Al3AsSb2 (Cm), neutral Al vacancy (next to 1 As and 3 Sb), 30-atom cell
functional: PBE0
remark: doubtful
calculated widest gap near the Fermi level: 0.816 eV

Sb2S3 (R-3m), sheet, 1 layer
functional: DFT-r2SCAN
electron affinity: 4.99 eV

MoSi2-type CuHf2, nickel-for-copper substitution (NiCu), biaxial ε∥ = -0.8% on (001), doping level 1/9
functional: DFT-PBEsol
lattice constant a: 3.109 Å
lattice constant c: 11.08 Å
mean distance from the doped site to its 12 nearest neighbours: 2.889 Å
change in volume per atom: -0.415 %

(1 0 0)-oriented FeB-type TiSi surface, 9.8 Å slab
functional: DFT-PBE
mean distance to the nearest neighbour: 2.462 Å
distance between the film's outermost nuclei: 8.151 Å
shortest distance between two atoms: 2.382 Å

GaTlCo4Mn2 (R-3m), iron-for-manganese substitution (FeMn), 1 in every 8 substituted
functional: DFT-r2SCAN
remark: doubtful: it includes the strain energy of another functional's geometry
substitution energy: -0.08 eV

AgLiBaGeSe4 (I-4), neutral lithium interstitial (Li_i), 32-atom cell, chemical potentials of the pure elements
functional: DFT-r2SCAN
defect formation energy: -0.11 eV

MnCdTe2 (Cm), neutral tellurium monovacancy (VTe) (next to 1 Cd and 3 Mn), 32-atom cell, chemical potentials of the pure elements
functional: DFT (LDA)
remark: doubtful: it includes the strain energy of another functional's geometry
defect formation energy: 3.69 eV

(11-20)-oriented ordered GaP0.5As0.5 surface (P3m1), 7.8 Å slab
functional: PET-OMAD-S (machine-learned potential)
surface energy: 0.67 J/m2

WReS4 (Pm)
functional: PBE+D3(BJ)
energy of formation: -0.69 eV/atom

ordered CdTe0.5Se0.5 (P-4m2)
functional: MACE-MPA-0 (machine-learned potential)
highest zone-centre vibration of the computed cell: 152.6 cm⁻¹
energy of mixing from CdTe and CdSe in the F-43m structure: 16.59 meV/atom

AgNa3Sb4Se7S (Cm)
functional: DFT-PBEsol
remark: doubtful: the gap is so narrow that the bands may be inverted
hole mass (harmonic mean over directions): 0.548 m_e

HfZrPbSrO6 (I-4)
functional: DFT-PBEsol
volume: 13.7 Å³/atom

ordered Ge1.5Si1.5N4 (P-6), neutral germanium monovacancy (VGe), 28-atom cell, chemical potentials of the pure elements
functional: RPBE
remark: doubtful: it includes the strain energy of another functional's geometry
defect formation energy: 8.52 eV

R8 Si (R-3), (11-20) surface, 16.5 Å film, hydrogen-capped
functional: LAK
electron affinity: 3.88 eV

LaSO (Cmce)
functional: MACE-MPA-0+D3(BJ) (machine-learned potential)
volume: 19.1 Å³/atom
measured: volume = 19.43 Å³/atom (diffraction)

PbBrI (R3m), sheet, 3 layers
functional: rev-vdW-DF2
remark: doubtful
ionization energy: 6.96 eV